Calculated properties

GFN1-xTB (tight binding) predicts that ordered Ta0.1Nb0.9 (space group No. 123) (+1% biaxial strain in the (001) plane) has an energy relative to the unstrained cell of 2.009 meV/atom and a mean in-plane stress, positive in tension of 1.436 GPa.
HSE06 predicts that Pb4MgS3Se2 (space group No. 107) has a volume of 26.3 Å³/atom.
r2SCAN-L gives W2TiVO8 (space group No. 65) (remark: not the ground state) a net magnetic moment of 0.23 μB/atom.
HSE06+BSE predicts that alpha-CF4 (space group C2/c) (at 1.5 GPa) has a binding energy of the lowest direct exciton of 3.383 eV, an energy of the lowest bright exciton of 9.836 eV and a refractive index at 589 nm with excitons of 1.371.
MACE-MPA-0 (machine-learned potential) predicts that LuZrFeGe2 (space group No. 12) has a volume of 17.9 Å³/atom.
B3LYP gives sodium bismuth sulfide (space group No. 65) a calculated band gap of 2.03 eV. In experiments on NaBiS2 (alloy, Fm-3m), the band gap is 1.4 eV (nanostructure, optical absorption).
r²SCAN gives manganese monoxide (space group No. 8) (at 8 GPa) a volume of 12.1 Å³/atom. Measurements on MnO (Fm-3m) at ambient pressure find a volume of 11.02 Å³/atom (diffraction).
SevenNet-0 (machine-learned potential) predicts that Mg4GaSn5 (space group No. 123) has a volume of 24.1 Å³/atom.